r2SCAN+rVV10 predicts that a (001) thin film of BaLa2HfO6 (~9 Å thick, indexed on the ordered crystal's axes, outermost La replaced by Sc) has an IP of 6.10 eV.
GGA-PBEsol gives a neutral aluminum antisite on the gallium site (Al_Ga) (site 2 of 2) in InGaAlAs3 (space group P1, #1) (24-atom simulation cell, with respect to the elemental phases) (remark: doubtful) an E_form of -0.27 eV.
SevenNet-0+D3(BJ) (machine-learned potential) predicts that the neutral hydrogen interstitial (H_i) in ordered MoS1.75Se0.25 (space group P3m1, #156) (48-atom simulation cell, with respect to the elemental phases) has an E_form of 0.93 eV.
GGA-PBEsol predicts that a neutral O vacancy (site 2 of 6) in SiCO4 (space group P2) (36-atom cell) has a largest host-atom relaxation distance of 0.451 Å.
optB88-vdW predicts that a sulfur dopant on a selenium site (S_Se) in PdTeSe (space group P3m1, #156) (on 1 of 9 sublattice sites) has an average DOS within approximately ±0.4 eV of the Fermi level of 0.461 states/eV per atom.
r²SCAN gives CuAl4(001) (space group C2/m, #12) (d_slab = 11.9 Å) a vacuum work function of 4.32 eV.
PBE+D3(BJ) gives a neutral missing sulfur atom (v_S) in ordered SnS0.5Se1.5 (space group P3m1, #156) (24-atom simulation cell, with respect to the elemental phases) an E_form of 1.59 eV.
revPBE predicts that beta-tungsten diphosphide(010) (d_slab = 11.1 Å) has a vacuum work function of 4.74 eV.
RPBE gives NbMo2WSe8 (space group Pmm2) an average DOS within approximately ±0.4 eV of the Fermi level of 0.276 states/eV per atom.
LDA predicts that Zr3PtS4Te4 (space group Pm, #6) has an average DOS within approximately ±0.4 eV of the Fermi level of 0.239 states/eV per atom.
SCAN predicts that a bismuth dopant on a tin site (Bi_Sn) (next to 3 Ge and 1 Sn) in Sn3Ge2Si (space group P3m1, #156) (on 1 of 12 sublattice sites) has an average DOS within approximately ±0.4 eV of the Fermi level of 0.133 states/eV per atom.
In the lab, the (10-10) surface of ZnO (P63mc) shows an ionisation energy of 7.82 eV ((10-10) face). WC gives wurtzite zinc(II) oxide(10-10) (space group P63mc, #186) (d_slab = 11.2 Å) an IP of 5.84 eV.
GGA-PBE gives ordered ZnS0.4Se0.4Te0.2 (space group I-4m2, #119) a heat of formation of -0.67 eV/atom.
HSEsol gives ordered Hf0.5Zr0.5S0.5Se1.5 (space group C2/m, #12) a calculated E_gap of 0.89 eV.
In experiments on In0.5Ga0.5N (alloy, wurtzite, P63mc), the band gap is 1.75 eV (film, 295 K, optical absorption). LDA gives ordered In0.5Ga0.5N(010) (space group Pmc21, #26) (d_slab = 5.9 Å) a calculated minimum direct band gap of 0.919 eV.
Measurements on NiSi (Pnma) find a work function of 4.7 eV. GGA-PBEsol predicts that B20 nickel monosilicide(001) (space group P213, #198) (d_slab = 9.0 Å) has a vacuum work function of 4.80 eV.
r²SCAN gives B1 yttrium monosulphide(001) (d_slab = 5.5 Å) a γ_surf of 0.60 J/m^2.
PBE0@PBE gives zincblende Si0.5Ge0.5(110) (7.8 Å slab, dangling bonds saturated with H) a conduction band minimum below the vacuum level of 2.77 eV.
GGA-PBEsol gives the (110) surface of zinc-blende TiC (space group F-43m) (10.0 Å film) an IP of 3.64 eV.
PBE+D3(BJ) predicts that a bismuth dopant on a molybdenum site (Bi_Mo) in ordered W0.5Mo0.5Se2 (space group C2/m, #12) (on 1 of 4 sublattice sites) has a unit-cell parameter a of 25.92 Å, a b of 3.373 Å, a unit-cell edge length c of 5.864 Å, a mean distance between the dopant and its 6 nearest neighbours of 2.758 Å and a relative change in volume per atom of 5.131 %.
GGA-PBEsol predicts that Ba4F4ICl3 (space group I4mm, #107) has an electron band mass of 0.53 m_e.
r2SCANh predicts that an ultrathin sheet of CoC2N2S2 (space group C2/m, #12) (N = 3 layers) has a net magnetization of 0.43 Bohr magnetons per atom.
GGA-PBE predicts that Au4Cu(001) (space group C2/m, #12) (d_slab = 11.7 Å) has a vacuum work function of 5.03 eV.
GGA-PBEsol predicts that an oxygen dopant on a nitrogen site (O_N) (site 3 of 4) in ordered W0.5Mo0.5N (space group P3m1, #156) (on 1 of 16 sublattice sites) has a unit-cell parameter a of 5.669 Å, a unit-cell edge length c of 5.702 Å, a mean distance between the dopant and its 6 nearest neighbours of 2.237 Å and a relative change in volume per atom of 0.184 %.
GGA-PBEsol gives Hf2ZrCN2(110) (space group I4mm, #107) (d_slab = 4.5 Å) a γ_surf of 1.89 J/m^2.
PET-OMat-S (machine-learned potential) gives wurtzite indium(III) nitride(10-10) (space group P63mc, #186) (d_slab = 9.3 Å) a γ_surf of 1.18 J/m^2.
Experimentally, TiO2 (P42/mnm) has a volume of 10.40 Å³/atom (diffraction). GGA-PBE gives rutile titania (space group P42/mnm, #136) a volume of 10.7 Å³ per atom.
HSEsol predicts that AlBP2 (space group P-4m2, #115) has a calculated largest energy gap near the Fermi level of 1.276 eV and a calculated electronic gap between occupied and empty levels of 1.276 eV.
GGA-PBE gives ordered PdGe0.5Si0.5 (space group Pmc21, #26) a volume of 15.8 Å³ per atom.
SevenNet-l3i5 (machine-learned potential) predicts that a neutral missing oxygen atom (v_O) (site 1 of 3) in θ-aluminium oxide (space group C2/m, #12) (30-atom host supercell, Al-rich regime) has an E_form of 2.12 eV.
LDA predicts that the (11-20) surface of AgInSn (space group P3m1) (8.7 Å film) has an average DOS within approximately ±0.2 eV of the Fermi level of 0.366 states/eV per atom.
Measurements on HfO2 (phase not stated) find an electron affinity of 2.5 eV. r2SCAN+rVV10 gives the (110) surface of rutile HfO2 (space group P42/mnm) (10.4 Å film) a conduction band minimum below the vacuum level of 3.97 eV.